Ba2ZnV2O8 [#14] by BLYP => volume per atom 17 Å^3/atom [experimental value: volume 15.12 Å³/atom (diffraction)]
Magnéli phase V5O9 [P-1] by PBE+D3 => net magnetization 0.5 μ_B/atom
FeGa3 (iron trigallide) [#136] by r²SCAN => lattice parameter a 6.184 angstrom, lattice constant c 6.498 angstrom [experimental value: a = 6.263, c = 6.555 Å (tetragonal FeGa3 type, powder, X-ray diffraction)]
ferroelectric tin thiohypodiphosphate by GGA-PBE => calculated band gap Eg 2.1 eV